Computed values

MgTi$_2$O$_4$ spinel [Fd$\bar{3}$m, #227], +1% equibiaxial strain in (001) by DFT-r2SCAN -> density of states within about 0.4 eV of the Fermi level 0.439 states/eV per atom, spin polarisation near the Fermi level 78.90 %, largest spin moment on one atom 0.819 μB, energy relative to the unstrained cell 1.348 meV/atom, mean in-plane stress, positive in tension 2.174 GPa
Pb2SeSO6 [Pm, No. 6], -1% (010) biaxial strain by HSE06@PBE -> calculated band gap 4.13 eV
Al$_2$Cu [P$\bar{3}$m1, #164] by DFT-PBE -> density of states within about 0.2 eV of the Fermi level 0.271 states/eV per atom, mean Fermi velocity 9.434 10⁵ m/s, Drude plasma energy (mean over directions) 7.599 eV, Drude plasma energy (in the basal plane) 8.398 eV, Drude plasma energy (along c) 5.674 eV, resistivity times mean free path, ρλ (mean over directions) 10.14 10⁻¹⁶ Ω m²
NiCu$_5$ [R$\bar{3}$m, #166] by DFT-PBE -> density 7.351 g/cm³, mean distance to the nearest neighbour 2.383 Å, lattice constant a 3.935 Å, lattice constant c 19.03 Å, mean distance from the Ni site to its 8 nearest neighbours 2.386 Å
NbWO$_5$ [Pmmm, #47] by DFT-PBE -> density of states within about 0.4 eV of the Fermi level 0.295 states/eV per atom
WS$_2$ [P6$_3$/mmc, #194], +2% biaxial (0001) strain at constant perpendicular cell length by PET-OMat-S+D3(BJ) (machine-learned potential) (remark: without LO-TO splitting) -> highest zone-center phonon 427 cm-1 [experiment: unstrained WS2 (P63/mmc): highest zone-centre phonon = 438.3 cm⁻¹ (powder, 300 K, infrared reflectance)]
LiRu$_3$S$_6$ [P$\bar{3}$m1, #164] by RPBE -> magnetic moment 0.07 μB/atom
MoMn [P4/mmm, #123] by DFT-PBE -> calculated band gap 0.00 eV
MgCd2Zn2S5 [R3m] by DFT-PBE -> volume 23.1 Å³/atom
B20 CoSi [P213], -4.5% biaxial strain in the (001) plane, other dimensions held by PET-OMat-S+D3(BJ) (machine-learned potential) -> energy relative to the unstrained cell 84.79 meV/atom, mean in-plane stress, positive in tension -32.54 GPa
WMo2 [Fmmm], +3.6% shear strain between [100] and [001] by EAM (force field) -> energy relative to the unstrained cell 8.060 meV/atom, shear stress 4.567 GPa
ordered HgBr$_{0.5}$I$_{0.5}$ [I4mm, #107], +3% biaxial (110) strain at constant perpendicular cell length by DFT-PBEsol -> electron effective mass 0.31 m_e